Simulation summary

- indium gallium arsenide (In₄Ga₃As₇) (space group No. 160), R3m chemical order, 14% hetero-pairs: GFN1-xTB (tight binding) V/N 25.7 Å³/atom
- delta′-niobium nitride (space group No. 194): r2SCAN meta-GGA V/N 10.7 Å³/atom; vs experimental value: volume = 10.55 Å³/atom (diffraction)